DFT-PBEsol predicts that Cd₂SiGePSbAs₂ (space group P1, no. 1) (remark: doubtful: the gap is so narrow that the bands may be inverted) has a hole mass (harmonic mean over directions) of 0.069 m_e.
DFT-PBEsol predicts that CaMg (space group Pm3̄m, no. 221) (on the lattice of CaZn) has a phonon-limited resistivity at 300 K of 10.8 μΩ cm.
DFT (LDA) predicts that Ga₂TeS (space group P6₃mc, no. 186) (+2.4% biaxial strain in the (0001) plane, other dimensions held) has an energy relative to the unstrained cell of 9.502 meV/atom and a mean in-plane stress, positive in tension of 2.479 GPa.
DFT (r2SCAN) predicts that Mg₂PH (space group R3̄m, no. 166) (remark: doubtful) has a lattice constant c of 12.53 Å.
rVV10 predicts that Zr₃SSeTe₄ (space group P3m1, no. 156) (-1% biaxial strain in the (0001) plane) (remark: without LO-TO splitting) has a highest zone-center phonon of 272 cm⁻¹.
PET-OMAD-S (machine-learned potential) predicts that Ca₂CN₂Cl₂ (space group C2/m, no. 12) (remark: without LO-TO splitting) has a highest zone-center phonon of 2029 cm⁻¹.
DFT-PBEsol gives Zr₄In₂CO (space group P3̄m1, no. 164) a volume of 17.4 Å³ per atom.
rev-vdW-DF2 predicts that In2Ga2S5Se (space group C2) has a calculated band gap of 0.00 eV.
DFT-PBEsol predicts that TaCo2Al (space group Fm-3m) (-0.75% uniaxial strain along [110]) has a volume of 12.7 Å³ per atom.
DFT (r2SCAN) predicts that MgCu₅ (space group Cmmm, no. 65) (on the lattice of MgNi5) has a density of states within about 0.2 eV of the Fermi level of 0.283 states/eV per atom.
In experiments on Ga2AlN3 (alloy, P63mc), the band gap is 4.09 eV (film, photoluminescence peak). hybrid DFT (HSE06) gives Ga2AlN3 (space group P3m1) (+3% uniaxial strain along [0001]) a calculated band gap of 3.35 eV.
DFT-PBEsol gives Mg₂Cd₃S₂Te₃ (space group Imm2, no. 44) (remark: without LO-TO splitting) a highest zone-center phonon of 336 cm⁻¹.